According to a learned potential, on a structure that the potential relaxed and DFT didn't, TiAsTe (space group P4/nmm, No. 129) has a mean atomic volume of the structure optimised with a machine-learned potential and not with DFT of 21.20 Å3/atom, a formation energy from a machine-learning potential on its own relaxed structure without DFT relaxation of -0.662 eV/atom and a ΔE_MLIP vs. competing phases (MLIP-relaxed, not DFT-relaxed) of 115 meV/atom. As measured, TiAsTe (Immm) has a volume of 20.00 Å³/atom (153 K, diffraction).

At the DFT-r2SCAN level, La3Cu3BiAs3 (space group R3c) shows a total magnetic moment per atom of 0.00 μ_B/atom.

According to r²SCAN+rVV10, Ti₆ZnAl₂ (space group I4/mmm, No. 139) (without spin polarization) has a formation energy from the elements of -0.24 eV/atom.

At the r²SCAN, with independent particles level, Ba₂Ta₁₅O₃₂ (space group R-3, No. 148) shows an Im(ñ) of the film at 248 nm of 0.55 and a n (film, λ = 248 nm) of 2.90.

According to G0W0@r²SCAN, before the exciton, C₈H₈BNF₂ (space group P2₁, No. 4) has a calculated G₀W₀ quasiparticle gap (excitonic effects neglected) of 3.48 eV.

At the DFT-r2SCAN level, a Cu₄AlSi(10-12) slab (space group P3m1, No. 156) (remark: perhaps lowered by a distortion) shows a surface energy σ of 1.06 J m-2.

At the DFT-r2SCAN level, a Pb₃CrO₆(100) slab (space group P-1, No. 2) (without spin polarization) shows a surface energy σ of 0.29 J m-2.

According to DFT-r2SCAN, a Li₃Mo₂N₄(0001) slab (space group R-3m, No. 166) has an electron work function of 1.80 eV.

According to DFT-r2SCAN, LiAlB₄ (space group P6/mmm, No. 191) has a calculated bandgap energy of 0.00 eV.

According to DFT-HSE06, In2Al2SnTe4 (space group C2) has a calculated bandgap energy of 1.80 eV.

According to Boltzmann equation in r²SCAN, ScSnSbO₆ (space group P4₂nm, No. 102) (temperature: 300) has an avg. lattice thermal conductivity (LTC) at 300 K with the r2SCAN meta-GGA of 25.7 W/(m K), a lowest directional κ_L at 300 K (r2SCAN, phonon BTE) of 23.97 W/(m K), a ratio of maximum to minimum directional lattice thermal conductivity at 300 K from the Boltzmann transport equation with the r2SCAN functional of 1.21, a mean ratio of phonon line width to phonon frequency at 300 K (DFT-BTE, r2SCAN) of 0.91 % and a relative coherence contribution to the lattice thermal conductivity at 300 K (BTE, r2SCAN) of 1.50 %.

At the DFT-r2SCAN level, TiTa₈Sn (space group R3m, No. 160) shows a calculated bandgap energy of 0.00 eV.